First-principles data

BiScAl2O6 (R3) (on the lattice of BiFeAl2O6) was studied in GGA-PBE, where its calculated minimum direct energy gap equals 3.152 eV.
ordered CdS0.5Se0.5 (I212121) was studied in LDA, where its calculated minimum direct energy gap equals 0.482 eV.
AgTaO3 (Pm-3m) was studied in GGA-PBE, where its calculated minimum direct energy gap equals 2.226 eV.
Within HSE06@PBE, t-zirconium(IV) oxide (ε = -2.25% along [110], all other strain components zero) is found to have a calculated minimum direct energy gap of 6.152 eV. Experiment gives ZrO2 (tetragonal, P42/nmc) a smallest direct gap of 5.87 eV (film, nanostructure, 5 nm layers in Al2O3 nanolaminate, Al2O3 absorption subtracted, optical transmission and reflection).
Within HSE06@PBE, Te2MoO9 (P-3m1) (external pressure of 10 GPa) is found to have a calculated minimum direct energy gap of 2.745 eV.
Within HSE06@PBE, a 2D form of ordered InSe0.5S0.5 (+2.4% in-plane biaxial strain) is found to have a calculated minimum direct energy gap of 2.000 eV.
Within LDA (VWN), a 2D form of HfSnSeS3 (uniaxial strain of +1.6% in the sheet plane, transverse to the shortest primitive vector) (remark: doubtful: the gap is so narrow that the bands may be crossed or inverted) is found to have a calculated minimum direct energy gap of 0.093 eV.
YAlN2 (R3m) was studied in rev-vdW-DF2, where its calculated minimum direct energy gap equals 2.530 eV.
SnSiC2 (P3m1) (-3% uniaxial strain along [0001]) was studied in GW (G0W0@PBEsol), where its calculated minimum direct energy gap equals 2.823 eV.
Within GGA-PBE, indium monophosphide (+2% (001) biaxial strain, out-of-plane dimension fixed) is found to have a calculated minimum direct energy gap of 0.166 eV. In experiments on unstrained InP (cubic (-43m), F-43m), the band gap is 1.35 eV.
ordered Hf0.4Zr0.6O2 (C2/m) was studied in LAK, where its calculated minimum direct energy gap equals 4.316 eV.
Pb2MgSSe2 (Immm) was studied in r2SCAN0, where its calculated minimum direct energy gap equals 2.499 eV.
diantimony trisulfide (C2/m) was studied in PBE+D3(BJ), where its calculated minimum direct energy gap equals 0.867 eV. In the lab, Sb2S3 (Pnma) shows a smallest direct gap of 1.72 eV (single crystal, optical absorption).
Within HSE06@PBE, Na5LiS6 (Amm2) (+2.4% (010) biaxial strain) is found to have a calculated minimum direct energy gap of 2.643 eV.
4H-carborundum (+4.5% (0001) biaxial strain) was studied in HSE06@PBE, where its calculated minimum direct energy gap equals 4.065 eV. Experimentally, unstrained SiC (cubic, F-43m) has a smallest direct gap of 6.0 eV (300 K).
Within TPSS, ordered Hf0.5Zr0.5O2 (I41/a) (+3% (001) biaxial strain) is found to have a calculated minimum direct energy gap of 3.907 eV.
Within GLLB-SC, SnGeSi4O12 (C2) (external pressure of 8 GPa) is found to have a calculated minimum direct energy gap of 6.908 eV.
Within HSE06@PBE, SnGe2O6 (C2) (+1.2% (001) biaxial strain) is found to have a calculated minimum direct energy gap of 4.578 eV.
Within mBJ, Cd4ZnS3Se2 (R3m) is found to have a calculated minimum direct energy gap of 1.959 eV.
hexagonal boron nitride (uniaxial [1-100] strain of -0.8%) was studied in HSE06@PBE (remark: doubtful: the k-points may have missed a band edge, or a crossing of bands), where its calculated minimum direct energy gap equals 4.834 eV. In the lab, BN (hexagonal (h-BN), P63/mmc) shows a smallest direct gap of 6.45 eV (film, doped, 300 K, photocurrent excitation spectroscopy).
Ca2AlTaO6 (I4/m) (external pressure of 16 GPa) was studied in LDA, where its calculated minimum direct energy gap equals 4.254 eV.
Within vdW-DF-cx, HfZr2GeO8 (P-4m2) (external pressure of 4 GPa) is found to have a calculated minimum direct energy gap of 1.125 eV.
Within HSE06@PBE, a sheet of AlSb is found to have a calculated minimum direct energy gap of 2.283 eV.
Within HSE06@PBE, CdSnO2 (P21/m) is found to have a calculated minimum direct energy gap of 1.610 eV.
cubic ScPb2TaO6 was studied in RPBE, where its calculated minimum direct energy gap equals 2.596 eV.
Within GGA-PBE, a 2D form of BiSc3Se2Te4 is found to have a calculated minimum direct energy gap of 0.759 eV.
yttrium orthoscandate (P3m1) was studied in GW (G0W0@LDA), where its calculated minimum direct energy gap equals 6.039 eV.
Within HSE, lead(II) titanate (Pm-3m) (with the lattice vectors of PbSnO3) is found to have a calculated minimum direct energy gap of 2.693 eV.
ScGaAl2N4 (Pm) was studied in HSE, where its calculated minimum direct energy gap equals 4.674 eV.
Within r²SCAN, CsFeS2 (Immm) is found to have a calculated minimum direct energy gap of 1.618 eV.
Within HSE, Pb2TiSiO6 (Fm-3m) is found to have a calculated minimum direct energy gap of 3.161 eV.
gallium mononitride (P63/mmc) was studied in GW (G0W0@PBE), where its calculated minimum direct energy gap equals 2.110 eV. In experiments on GaN (hexagonal, P63mc), the band gap is 3.44 eV (298 K).